ditantalum pentoxide [Pmmn], -1.5% biaxial strain in the (100) plane by GGA-PBE → hole mass (harmonic mean over directions) 2.224 m_e, energy relative to the unstrained cell 7.183 meV/atom, mean in-plane stress, positive in tension -5.697 GPa
Hf₂SnSiO₈ [I4̄m2], +1.5% biaxial strain in the (001) plane by DFT-LDA → volume 11.8 Å³ per atom
WMo [Cmmm], -0.8% uniaxial strain along [001] by GGA-PBE (remark: without LO-TO splitting) → highest zone-center phonon 247 cm⁻¹
Zn2Ge [Fm-3m] by r²SCAN → formation energy 0.08 eV per atom
La₂AgInSb₄ [P4̄m2] by PET-MAD-S 1.6 (machine-learned potential) → elastic constant C11 81.30 GPa, elastic constant C12 40.85 GPa, elastic constant C13 36.91 GPa, elastic constant C33 66.92 GPa, elastic constant C44 -42.92 GPa
B1 indium mononitride by LAK → Poisson's ratio (Hill average) 0.255, longitudinal speed of sound in a polycrystal 6.095 km/s, transverse speed of sound in a polycrystal 3.497 km/s, elastic Debye temperature 491.4 K; vs measured: InN (P63mc): Debye temperature 674 K (300 K)
Ga₅AlN₂P₄ [Cm], -3% uniaxial strain along [010] by GGA-PBEsol → longest distance from N to its first shell of neighbours 2.051 Å, mean transverse strain 0.654 %
MoReSn₂S₈ [P3m1] by GGA-PBE → density of states within about 0.4 eV of the Fermi level 0.226 states/eV per atom
NbRu₃O₈ [Cmmm], -4.5% uniaxial strain along [100], other dimensions held by GFN1-xTB (tight binding) → energy relative to the unstrained cell 21.31 meV/atom, uniaxial stress, positive in tension -16.15 GPa
YSi₂TaO₈ [I4̄m2], -1% uniaxial strain along [100] by SevenNet-l3i5 (machine-learned potential) → energy relative to the unstrained cell 1.214 meV/atom, uniaxial stress, positive in tension -3.495 GPa
La₂FeAlO₆ [P4/mmm] by GGA-PBEsol → density of states within about 0.2 eV of the Fermi level 0.324 states/eV per atom, spin polarisation near the Fermi level -79.96 %, largest spin moment on one atom 1.134 μB
AgCuSnBi [P3m1] by MACE-MPA-0 (machine-learned potential) → shear modulus (Hill average) 15.92 GPa, Young's modulus (Hill average) 43.31 GPa, elastic constant C11 72.40 GPa, elastic constant C12 46.62 GPa, elastic constant C13 38.72 GPa, elastic constant C33 71.85 GPa
K₄SbTaO₆ [P3], -4.5% uniaxial strain along [0001] by GGA-PBE → volume 17.1 Å³ per atom
YScGaN3 [C2/m] by GGA-PBE → hole mass (harmonic mean over directions) 0.429 m_e
GdYV₂O₈ [I4̄m2] by GGA-PBE → magnetic moment 0.58 μB per atom
TaMo₅N₆ [C2/m] by MACE-MPA-0 (machine-learned potential) → volume 10.2 Å³ per atom
ZnSe [P3m1] by GGA-PBE → electron effective mass 0.09 electron masses; vs measured: ZnSe (F-43m): electron mass 0.14 m_e (298 K)
V3Zn [Pmm2] by GGA-PBE → calculated band gap 0.00 eV
LaCu₂Si₂ [I4/mmm], +1.5% uniaxial strain along [110] by DFT-LDA → volume 16.4 Å³ per atom
rock salt titanium(III) nitride, +0.75% uniaxial strain along [110] by MEAM (force field) → volume 9.6 Å³ per atom; vs measured: unstrained TiN (Fm-3m): volume 9.51 Å³/atom (diffraction)
BaSnZr₂O₆ [Pmm2] by r²SCAN → electron effective mass 0.80 electron masses
In₂AlBi₃ [P3m1] by GGA-PBEsol → volume 35.9 Å³ per atom
lead monosulfide [Fm3̄m], on the lattice of PbSe by GGA-PBEsol → shear modulus (Hill average) 27.19 GPa, Young's modulus (Hill average) 65.90 GPa, elastic constant C11 90.71 GPa, elastic constant C12 11.80 GPa, elastic constant C44 21.11 GPa; vs measured: unstrained PbS (Fm-3m): shear modulus 31.9 GPa (295 K, Voigt-Reuss-Hill average of measured elastic constants), C44 23 GPa (300 K); unstrained PbS (cubic, Fm-3m): Young's modulus 84 GPa (polycrystal, 293 K), C12 29.8 GPa; unstrained PbS (galena, Fm-3m): C11 127 GPa (single crystal, 298 K)
PbHgSe2 [R-3m], at 1 GPa by WC → density of states within about 0.2 eV of the Fermi level 0.225 states/eV per atom, mean Fermi velocity 4.847 10⁵ m/s